compound & symmetry & system & functional & remark & result & experiment \\
\hline
CoPt$_{2}$NiGe$_{4}$ & Pm, #6 & +1.6% strain along the [100] axis, no transverse cell relaxation & PET-OMat-S (machine-learned potential) & - & energy difference ΔE with respect to the unstrained lattice 2.603 meV atom⁻¹; σ (uniaxial, tension positive) 3.370 GPa & - \\
Au$_{3}$Ag$_{2}$Cu$_{2}$Al$_{2}$ & P3m1, #156 & - & MACE-MPA-0 (machine-learned potential) & without LO-TO splitting & ω$_{max}$(Γ) 225 cm-1 & - \\
Rb2BiPb3 & R-3m & - & PBE & doubtful & electronic density of states near the Fermi level (within about 0.2 eV) 0.512 states/eV per atom & - \\
InGa3PAs3 & Pmm2 & - & PBE & - & V/N 24 A^3/atom & - \\
BaAl$_{2}$HfO$_{6}$ & P4/mmm, #123 & - & r²SCAN & - & reciprocal of the direction-averaged inverse hole effective mass 2.012 m_0 & - \\
PdTa$_{2}$S$_{4}$Se$_{2}$ & - & two-dimensional (2D) nanosheet & PBEsol & - & electronic density of states near the Fermi level (within about 0.2 eV) 0.139 states/eV per atom & - \\
wurtzite BeO & P63mc & +3.6% biaxial strain in the (0001) plane & SevenNet-l3i5+D3(BJ) (machine-learned potential) & - & energy difference ΔE with respect to the unstrained lattice 25.77 meV atom⁻¹; mean in-plane normal stress in the tension-positive convention 15.70 GPa & - \\
B1 ZnO & - & (001) in-plane biaxial strain of +1%, no out-of-plane cell relaxation & WC & doubtful: it includes the strain energy of another functional's geometry & energy difference ΔE with respect to the unstrained lattice 3.647 meV atom⁻¹ & - \\
Mn$_{2}$As & P4/nmm, #129 & uniaxial strain ε = -1.2% along [110] & MACE-MPA-0 (machine-learned potential) & - & V/N 14 A^3/atom & unstrained Mn2As (P4/nmm): volume = 14.86 Å³/atom (diffraction) \\
CrMn$_{2}$Te$_{3}$ & C2/m, #12 & - & PBEsol & - & calculated band gap 0.0 eV & - \\
Cd$_{2}$Zn$_{6}$SeS$_{5}$Te$_{2}$ & Cmm2, #35 & +1% (001) biaxial strain & PET-OMAD-S (machine-learned potential) & - & V/N 23 A^3/atom & - \\
NiAg & P$\bar{6}$m2, #187 & - & LDA & - & density of states at the Fermi level 0.888 states/eV per atom; Fermi-surface average of v$_{F}$ 3.277 10⁵ m/s & - \\
GaLu$_{3}$O$_{6}$ & Cm, #8 & - & PBE & - & average electron effective mass 0.40 m_0 & - \\
ZnScGaO$_{4}$ & R3m, #160 & - & BLYP & - & average electron effective mass 0.36 m_0 & - \\
cubic SrHfO$_{3}$ & - & - & PBE & - & calculated band gap 3.8 eV & band gap = 6.1 eV (cubic perovskite) \\
Al4TeSeS2 & P3m1, #156 & - & r2SCAN+rVV10 & - & reciprocal of the direction-averaged inverse hole effective mass 0.307 m_0 & - \\